Calculated properties

Formula, Space group, Case, Functional, Remark, Result, measured
hexagonal magnesium boron nitride, -, -, r2SCAN meta-GGA, -, net moment 0.00 μB per atom, -
Ni₂RuSc₈, "C2/m, #12", -, r2SCAN meta-GGA, -, energy of formation -0.33 eV per atom, -
AlC₃Ta₄ MAX phase, -, compare: mixture, RPBE, -, volume in RPBE 13.10 Å³ per atom; formation energy in RPBE -0.555 eV per atom, "volume 12.64 Å³/atom (293 K, diffraction)"
(107)-oriented Cu₂Sc₅ surface, "I4/mmm, #139", -, r2SCAN meta-GGA, -, work function 3.68 eV, -
(301)-oriented ErPr₂Si₂ surface, "P4/mbm, #127", -, r2SCAN meta-GGA, -, surface energy 1.24 J/m², -
Sc2(CN2)3, R-3c, start: r²SCAN, G0W0@r2SCAN, -, least direct gap by G0W0 from r2SCAN 5.65 eV; excess of the least direct gap over the band gap by G0W0 from r2SCAN 0.08 eV, -
CMoV, "P3m1, #156", Be in an interstitial position, r2SCAN meta-GGA, with one C atom pushed out of its site, volume that one added Be atom takes up 5.5 Å³, -
YRh5, P6/mmm, (11-21) surface, r2SCAN meta-GGA, -, surface energy 1.92 J/m², -
S₂TeZn₃, "Imm2, #44", -, HSE06 hybrid DFT, -, computed least direct gap 2.13 eV; density 4.73 g/cm³; energy above competing phases 44 meV/atom, -
(112)-oriented Au₂Mg₅ surface, "Ibam, #72", -, r2SCAN meta-GGA, "on (112), next to Au and Mg", barrier to splitting gaseous H2 in r2SCAN 0.74 eV; energy of H2's fragments side by side in r2SCAN -0.45 eV; transition-state energy for splitting H2 in r2SCAN 0.74 eV, -
CePd₂Zn₉, "I4₁/amd, #141", -, r2SCAN meta-GGA, -, volume 15.8 Å³ per atom, -
CaZn(CO3)2, R-3, -, HSE06 hybrid DFT, -, volume 10.8 Å³ per atom, -
AlB2-type BaGa2, P6/mmm, (10-11) surface, r2SCAN+rVV10, -, work function 2.98 eV, -
B₄Ga₈O₁₈, "Cm, #8", -, HSE06 hybrid DFT, -, computed least direct gap 4.84 eV, "B4Ga8O18 (C2/m): band gap 4.46 eV (powder, hydrothermal synthesis)"
ScGeTe4, Cmc21, -, r2SCAN+rVV10, -, energy of formation -0.57 eV per atom, -
C₇NS₈Y₁₆, "P1̄, #2", -, HSE06 hybrid DFT, -, energy of formation -1.54 eV per atom, -
Fe₇Mn, "I4/mmm, #139", B in an interstitial position, r2SCAN meta-GGA, -, binding energy of one added B atom -0.44 eV; volume that one added B atom takes up 5.9 Å³; change of the cell's net moment with one B atom added -1.65 μB, -
Cd₂Se₃TeZn₂, "C2, #5", Sb substitutional on Te, "r2SCAN+rVV10, against HSE06's band edges", -, "defect's donor level, below the conduction-band bottom 1.59 eV; defect's acceptor level, above the valence-band top 0.66 eV; defect's deepest level, from the nearer band edge 0.66 eV; peak of the defect's emission 0.90 eV; defect's classical barrier to capture 0.92 eV", -
NiSiSr₂, "R3m, #160", -, r2SCAN meta-GGA, -, density 3.56 g/cm³; energy above competing phases 50 meV/atom; cohesive energy 3.60 eV/atom; states at Fermi level 0.94 per eV per atom, -
Sr3La(CN2)2F5, Cm, -, r2SCAN+rVV10, -, shear modulus 32 GPa; Young's modulus 85 GPa, -
AlAuCuInTe₄, "I4̄, #82", -, HSE06+D3, -, volume 28.8 Å³ per atom, -
paraguanajuatite (bismuth(III) selenide), -, -, r2SCAN+D4, -, exfoliation energy 15.6 meV/Å², -
Cd₁₆Hg₁₆O₃₁S, "Cm, #8", -, r2SCANh, -, energy of formation -0.82 eV per atom, -
(100)-oriented C₃Y₄ surface, "Pm3̄m, #221", -, r2SCAN meta-GGA, -, surface energy 1.01 J/m², -